First-principles data

## fct CoPt
DFT (PBEsol) results
crystal density: 16.33 g/cm3
average nearest-neighbor distance: 2.623 angstrom
a-axis length: 2.656 angstrom
cell parameter along the c axis: 3.662 angstrom
mean distance between the cobalt site and the 12 closest atoms: 2.634 angstrom
experiment: a = 2.691, c = 3.684 Å (diffraction); CoPt (phase not stated): density = 15.7 g/cm³ (X-ray density)

## HfSi2CGe2 [P3m1]
DFT (PBEsol) results
remark: doubtful: the cells may differ in a second way, such as a distortion that only some of them made, so their differences needn't come from the stated change
crystal density: 6.699 g/cm3
average nearest-neighbor distance: 2.213 angstrom
a-axis length: 3.126 angstrom
cell parameter along the c axis: 11.48 angstrom
mean distance between the hafnium site and the 4 closest atoms: 2.783 angstrom

## lead bismuth gallium telluride PbBiGaTe₄ [I4̄m2, #119]
DFT (r2SCAN) results
crystal density: 6.837 g/cm3
average nearest-neighbor distance: 2.913 angstrom
a-axis length: 6.271 angstrom
cell parameter along the c axis: 12.30 angstrom
mean distance between the gallium site and the 6 closest atoms: 2.996 angstrom

## WN [P63mc]
DFT (r2SCAN) results
crystal density: 13.97 g/cm3
average nearest-neighbor distance: 1.999 angstrom
a-axis length: 2.902 angstrom
cell parameter along the c axis: 6.448 angstrom
mean distance between the tungsten site and the 4 closest atoms: 2.056 angstrom
experiment: WN (phase not stated): density = 15940 kg/m³

## barium lanthanum gold oxide Ba₂LaAu₃O₆ [P4/mmm, #123]
DFT (PBEsol) results
crystal density: 8.660 g/cm3
average nearest-neighbor distance: 2.239 angstrom
a-axis length: 4.130 angstrom
cell parameter along the c axis: 12.37 angstrom
average first-shell bond length around the Au site: 2.052 angstrom

## AsGa₂N [P4̄m2, #115]
DFT (PBEsol) results
crystal density: 5.780 g/cm3
average nearest-neighbor distance: 2.134 angstrom
a-axis length: 3.597 angstrom
cell parameter along the c axis: 5.072 angstrom
mean distance between the nitrogen site and the 4 closest atoms: 2.057 angstrom

## B₅GaN₄Sb₂ [Amm2, #38]
PBE+D3(BJ) results
crystal density: 4.635 g/cm3
average nearest-neighbor distance: 1.616 angstrom
a-axis length: 5.909 angstrom
lattice parameter b: 2.708 angstrom
cell parameter along the c axis: 18.96 angstrom
mean distance between the antimony site and the 3 closest atoms: 2.513 angstrom

## ZrPtGe2 [Pmc21]
DFT (PBEsol) results
crystal density: 10.20 g/cm3
average nearest-neighbor distance: 2.604 angstrom
a-axis length: 3.184 angstrom
lattice parameter b: 6.824 angstrom
cell parameter along the c axis: 6.466 angstrom
mean distance between the platinum site and the 6 closest atoms: 2.598 angstrom

## thallium scandium selenide TlScSe₂ [R3̄m, #166]
DFT (r2SCAN) results
crystal density: 6.449 g/cm3
average nearest-neighbor distance: 2.872 angstrom
a-axis length: 3.963 angstrom
cell parameter along the c axis: 23.13 angstrom
mean distance between the scandium site and the 6 closest atoms: 2.735 angstrom
experiment: a = 3.937, c = 23.194 Å (powder)

## HfSn3S6Se2 [Cm]
DFT (PBEsol) results
crystal density: 5.150 g/cm3
average nearest-neighbor distance: 2.570 angstrom
a-axis length: 12.70 angstrom
lattice parameter b: 7.481 angstrom
cell parameter along the c axis: 7.313 angstrom
∠(a, c) of the conventional cell: 124.7 °

## platinum cadmium germanide Pt₃Cd₃Ge₂ [Pmm2, #25]
DFT (PBEsol) results
crystal density: 12.31 g/cm3
average nearest-neighbor distance: 2.649 angstrom
a-axis length: 4.000 angstrom
lattice parameter b: 6.817 angstrom
cell parameter along the c axis: 5.281 angstrom
average first-shell bond length around the Ge site: 2.937 angstrom

## ordered Sr₀.₅Ca₀.₅HfO₃ [P4/mmm, #123]
DFT (PBE) results
crystal density: 6.895 g/cm3
average nearest-neighbor distance: 2.225 angstrom
a-axis length: 4.120 angstrom
cell parameter along the c axis: 8.239 angstrom
mean distance between the hafnium site and the 6 closest atoms: 2.060 angstrom

## bismuth gallium nitride BiGaN₂ [R3̄m, #166]
DFT (PBEsol) results
crystal density: 9.867 g/cm3
average nearest-neighbor distance: 2.276 angstrom
a-axis length: 3.293 angstrom
cell parameter along the c axis: 16.49 angstrom
mean distance between the bismuth site and the 6 closest atoms: 2.518 angstrom

## Na2PO8I [P3]
DFT (PBEsol) results
crystal density: 1.601 g/cm3
a-axis length: 6.114 angstrom

## ZrNbGe2Si2 [C2]
DFT (PBEsol) results
crystal density: 6.698 g/cm3
average nearest-neighbor distance: 2.629 angstrom
a-axis length: 5.012 angstrom
lattice parameter b: 8.598 angstrom
cell parameter along the c axis: 5.094 angstrom
∠(a, c) of the conventional cell: 119.4 °

## WAg [Pmma]
DFT (r2SCAN) results
crystal density: 14.78 g/cm3
average nearest-neighbor distance: 2.690 angstrom
a-axis length: 4.605 angstrom
lattice parameter b: 2.720 angstrom
cell parameter along the c axis: 5.232 angstrom
mean distance between the tungsten site and the 12 closest atoms: 2.862 angstrom